{"compound": "Sb2Se3", "space_group": "P21/m", "method": "DFT (LDA)", "remark": "doubtful: it includes the strain energy of another functional's geometry", "formation energy [eV atom⁻¹]": -0.19, "measured": "Sb2Se3 (Pnma): formation enthalpy = -127.9 kJ/mol (powder, 298.15 K, direct-synthesis block calorimetry)"}
{"compound": "Sn6PbGeSi4", "space_group": "C222", "method": "DFT (LDA)", "volume [A^3/atom]": 28.5}
{"compound": "Mg5AgIn4", "space_group": "P4/mmm", "system": "(110) surface plane, 6.9 Å film", "method": "DFT-PBEsol", "γ_surf [J/m2]": 0.74}
{"compound": "Ti3TaAl8", "space_group": "Amm2", "system": "neutral missing Ti atom (site 2 of 3), 36-atom cell, from the pure elements", "method": "DFT (LDA)", "remark": "doubtful: it includes the strain energy of another functional's geometry", "formation enthalpy [eV]": 2.27}
{"compound": "LuOBr", "system": "Te dopant on a Br site in a sheet, 12.5% Te", "method": "DFT-HSE06", "calculated largest E_g near the Fermi energy [eV]": 2.260, "calculated energy separation between the highest filled and lowest empty states [eV]": 0.000}
{"compound": "TaNbGe4", "space_group": "C2/m", "method": "TM", "DOS within ~0.2 eV of E_F [states/eV per atom]": 0.287}
{"compound": "Ba2CuO2F2", "space_group": "I4/mmm", "system": "neutral antisite Ba on the Cu sublattice, 35-atom cell", "method": "r2SCAN+SOC", "DOS within ~0.4 eV of E_F [states/eV per atom]": 0.086}
{"compound": "Mg2InN", "system": "(11-20)-oriented film, about 8 Å thick (on the ordered crystal's own axes), with Al for the outermost In", "method": "DFT-r2SCAN", "E_vac − E_F [eV]": 3.90}
{"compound": "Mg5ZnO6", "space_group": "P-4m2", "system": "(110) surface plane, 11.9 Å film", "method": "HLE16", "E_vac − E_VBM [eV]": 6.38}
{"compound": "Hf2VAuC", "space_group": "P4/mmm", "system": "neutral antisite Au on the vanadium sublattice, 30-atom cell, from the pure elements", "method": "SevenNet-0 (machine-learned potential)", "formation enthalpy [eV]": 0.55}
{"compound": "SrCaIrGaO6", "space_group": "Cm", "method": "rMS-RPBEl", "remark": "doubtful: it includes the strain energy of another functional's geometry", "energy relative to the composition-weighted average of Sr2IrGaO6 and Ca2IrGaO6 in their C2/m forms [meV/atom]": 6.536}
{"compound": "LaSnSe", "space_group": "P4/nmm", "system": "(100) surface plane, 12.5 Å film", "method": "DFT (LDA)", "calculated E_gap [eV]": 0.00}